DFT results

Calculations on the antifluorite dilithium oxide (110) surface (11.3 Å film) with HSE06 yield a theoretical bandgap energy of 4.8 eV. As measured, bulk Li2O (Fm-3m) has an optical gap of 6.6 eV (optical absorption).
With HSE06, we obtain for Fe₂CoSn₃ [Cmmm, no. 65] a theoretical bandgap energy of 0.0 eV.
Calculations on the Ca₄BiTe₂Br (100) surface [I4/mmm, no. 139] (15.7 Å film) with r2SCAN yield a theoretical bandgap energy of 1.5 eV.
With HISS, we obtain for the CaAg₂Ga (101̄0) surface [R3̄m, no. 166] (7.8 Å film) a theoretical bandgap energy of 0.0 eV.
Calculations on a sheet of InSb3S2Te4 [P1] (2 layers) with r²SCAN+D3(BJ) yield a theoretical bandgap energy of 0.5 eV.
Calculations on NbAu₅ [P2/m, no. 10] with HISS yield a theoretical bandgap energy of 0.0 eV.
Calculations on the (10-10) surface of SrRuGe3 [P63/mmc] (10.6 Å film) with HSE06 yield a theoretical bandgap energy of 0.0 eV.
With vdW-DF2, we obtain for In₂TeSe [P6₃mc, no. 186] (remark: doubtful: the k-points may have missed a band edge, or a crossing of bands) a theoretical bandgap energy of 0.3 eV.